First-principles data

GaAl$_2$BP$_4$ (space group R3m); PET-OMat-S (machine-learned potential) (remark: without LO-TO splitting); highest zone-center phonon 715 cm⁻¹
Ag$_2$ZnSiO$_4$ (space group Pc), -1.5% isotropic strain within the (001) plane; PET-MAD-S 1.6 (machine-learned potential) (remark: without LO-TO splitting); highest zone-center phonon 912 cm⁻¹
NiAs-type RhBi (space group P63/mmc); WC (remark: without LO-TO splitting); highest zone-center phonon 198 cm⁻¹
BaCaIr$_2$Ge$_6$ (space group Amm2), at 3 GPa; DFT-r2SCAN (remark: without LO-TO splitting); highest zone-center phonon 258 cm⁻¹
Cd$_2$Zn$_3$SSe$_4$ (space group R3m); DFT-HSE06 (remark: without LO-TO splitting); highest zone-center phonon 315 cm⁻¹
VPd$_3$Au$_2$ (space group Cmmm); DFT-HSE06 (remark: not the ground state; doubtful; without LO-TO splitting); highest zone-center phonon 198 cm⁻¹
MgSiS$_3$ (space group R$\bar{3}$); r2SCAN+D3(BJ) (remark: without LO-TO splitting); highest zone-center phonon 469 cm⁻¹
In$_2$GaAlSb$_4$ (space group Pm); DFT-PBEsol (remark: without LO-TO splitting); highest zone-center phonon 303 cm⁻¹
ZrAgZnIn (space group P4mm); HISS (remark: without LO-TO splitting); highest zone-center phonon 187 cm⁻¹
MgHg$_6$Se$_5$Te$_2$ (space group R3m); PET-OMAD-S+D3(BJ) (machine-learned potential) (remark: without LO-TO splitting); highest zone-center phonon 311 cm⁻¹
AlBAs$_2$ (space group R3m), -1% uniaxial strain parallel to [1$\bar{1}$00]; CHGNet 0.3.0 (machine-learned potential) (remark: without LO-TO splitting); highest zone-center phonon 476 cm⁻¹
Ag$_2$POF$_5$ (space group Imm2); SevenNet-0 (machine-learned potential) (remark: without LO-TO splitting); highest zone-center phonon 931 cm⁻¹
YInGa$_2$N$_4$ (space group I$\bar{4}$); r2SCAN+D3(BJ)-ATM (remark: without LO-TO splitting); highest zone-center phonon 644 cm⁻¹
RbKSc$_2$S$_4$ (space group P$\bar{6}$m2); PET-OMAD-S (machine-learned potential) (remark: without LO-TO splitting); highest zone-center phonon 366 cm⁻¹
Hf$_3$Pb (space group Pm$\bar{3}$m); DFT-r2SCAN (remark: without LO-TO splitting); highest zone-center phonon 140 cm⁻¹
Hf$_2$Pt$_2$ZnHg (space group C2/m); DFT-r2SCAN (remark: without LO-TO splitting); highest zone-center phonon 200 cm⁻¹
TaVIr$_2$O$_8$ (space group Immm), +1% isotropic strain within the (001) plane; DFT-r2SCAN (remark: without LO-TO splitting); highest zone-center phonon 811 cm⁻¹
TaNiGa (space group F-43m), +2% biaxial strain in the (001) plane; DFT-r2SCAN (remark: without LO-TO splitting); highest zone-center phonon 263 cm⁻¹
HfPdCu$_4$ (space group F$\bar{4}$3m); DFT-HSE06 (remark: without LO-TO splitting); highest zone-center phonon 336 cm⁻¹
Sc$_3$InAl$_2$N$_6$ (space group P$\bar{3}$m1); PET-OMAD-S (machine-learned potential) (remark: without LO-TO splitting); highest zone-center phonon 683 cm⁻¹
Ca$_2$TlInBr$_5$Cl (space group P1); DFT-PBEsol (remark: without LO-TO splitting); highest zone-center phonon 237 cm⁻¹
Mo$_2$VRh (space group P4/mmm); PET-OMat-S (machine-learned potential) (remark: without LO-TO splitting); highest zone-center phonon 271 cm⁻¹
AuPdSb (space group F$\bar{4}$3m); DFT-PBEsol (remark: without LO-TO splitting); highest zone-center phonon 159 cm⁻¹
Sc$_2$InGaN$_4$ (space group Pm); DFT-HSE06 (remark: without LO-TO splitting); highest zone-center phonon 661 cm⁻¹
Sr$_2$AlNbO$_6$ (strontium aluminum niobate) (space group I4/m); DFT-r2SCAN (remark: doubtful; without LO-TO splitting); highest zone-center phonon 848 cm⁻¹
NaGeP (space group R3m); SevenNet-l3i5+D3(BJ) (machine-learned potential) (remark: without LO-TO splitting); highest zone-center phonon 377 cm⁻¹
GaN (gallium nitride), +1% isotropic strain within the (10$\bar{1}$0) plane; GAM (remark: without LO-TO splitting); highest zone-center phonon 625 cm⁻¹; vs experiment: unstrained GaN (P63mc): highest zone-centre phonon 692 cm⁻¹ (300 K, inelastic x-ray scattering)
LaY2In3 (space group P4/mmm); DFT-r2SCAN (remark: without LO-TO splitting); highest zone-center phonon 148 cm⁻¹
Ga$_4$N$_3$As (space group P3m1); DFT-r2SCAN (remark: without LO-TO splitting); highest zone-center phonon 648 cm⁻¹
Li3BiTe4 (space group Cmmm); DFT-r2SCAN (remark: without LO-TO splitting); highest zone-center phonon 257 cm⁻¹
A15 Ti$_3$Ir; SevenNet-l3i5 (machine-learned potential) (remark: without LO-TO splitting); highest zone-center phonon 321 cm⁻¹
Ba$_2$ScZrO$_6$ (space group C2/m), in the Ba$_2$YZrO$_6$ lattice; DFT-PBEsol (remark: without LO-TO splitting); highest zone-center phonon 670 cm⁻¹